First-principles data

| formula | space group | system | method | remark | result | experimental value |
|---|---|---|---|---|---|---|
| Ba2Cu2S3O | Fmmm | - | DFT-r2SCAN | - | density of states within about 0.4 eV of the Fermi level 0.317 states/eV per atom; shear modulus (Hill average) 27.06 GPa; Young's modulus (Hill average) 70.87 GPa; Poisson's ratio (Hill average) 0.310; longitudinal speed of sound in a polycrystal 4.520 km/s; transverse speed of sound in a polycrystal 2.373 km/s | - |
| BiZrHf(110) slab | I4mm | slab thickness = 5.3 Å | HISS | doubtful: it includes the strain energy of another functional's geometry | surface energy 1.15 J/m² | - |
| Ag3AsS4 | Pmn21 | - | evGW0@PBEsol | doubtful | computed widest gap near the Fermi level 0.871 eV | - |
| NbIr3 | Pm-3m | Pb substituting for Ir, 1 in 24 | DFT (LDA) | doubtful: it includes the strain energy of another functional's geometry | substitution energy 2.87 eV | - |
| Bi2Mg6N | Fm-3m | - | MACE-MPA-0 (machine-learned potential) | - | shear modulus (Hill average) 14.50 GPa; Young's modulus (Hill average) 39.28 GPa; elastic constant C11 62.17 GPa; elastic constant C12 36.33 GPa; elastic constant C44 15.67 GPa; Poisson's ratio (Hill average) 0.354 | - |
| Ag2Na4ICl5 | C2/m | - | MACE-MPA-0 (machine-learned potential) | - | shear modulus (Hill average) 8.87 GPa; Young's modulus (Hill average) 23.72 GPa; highest zone-centre vibration of the computed cell 191.5 cm⁻¹; energy of mixing from Na2AgCl3 and Na2AgI3 in the Immm structure 12.45 meV/atom; Poisson's ratio (Hill average) 0.338; longitudinal speed of sound in a polycrystal 3.246 km/s | - |
| ZrV2MgO6 | R3 | - | DFT-PBEsol | - | computed widest gap near the Fermi level 0.222 eV; computed gap between filled and empty levels 0.000 eV | - |
| In5AgLa | P4/mmm | neutral lanthanum-on-silver antisite defect, cell size N_atoms = 28 | DFT-r2SCAN | - | mean outward shift of the defect site's first shell of neighbours 0.164 Å; largest shift of a host atom 0.164 Å | - |
| ScSi2TaO8 | I-4 | neutral oxygen vacancy defect (site 2 of 2), cell size N_atoms = 24 | M05-2X | - | computed widest gap near the Fermi level 5.495 eV; computed gap between filled and empty levels 5.495 eV | - |
| Al2GaBP4(11-20) slab | P3m1 | slab thickness = 3.7 Å | DFT-HSE06 | - | computed band gap 2.07 eV | - |
| Cu2BaSe2 | P-3m1 | - | PET-MAD-S 1.6 (machine-learned potential) | - | volume 22.7 Å³ per atom | Cu2BaSe2 (Pnma): volume 21.78 Å³/atom (diffraction) |
| Al4Au3Rh3Fe2 | I4/mmm | - | DFT-PBEsol | - | net magnetic moment 0.53 μB per atom | - |
| Ga6CuPd5 | C2/m | neutral copper-on-palladium antisite defect (site 3 of 3), cell size N_atoms = 36 | DFT-PBEsol | doubtful: the average over energy may be far from the value at the Fermi level itself, and can even change the other way | density of states within about 0.4 eV of the Fermi level 0.291 states/eV per atom | - |
| NiPdPtMo(110) slab | P4mm | slab thickness = 7.7 Å | PET-OMat-S (machine-learned potential) | - | surface energy 2.12 J/m² | - |
| Co2ScC | P6_222 | neutral carbon vacancy defect, cell size N_atoms = 36 | DFT-r2SCAN | doubtful | mean outward shift of the defect site's first shell of neighbours -0.217 Å; largest shift of a host atom 0.252 Å | - |
| InCdSbS(11-20) slab | R3m | slab thickness = 6.6 Å | HSEsol | doubtful: it includes the strain energy of another functional's geometry | surface energy 0.40 J/m² | - |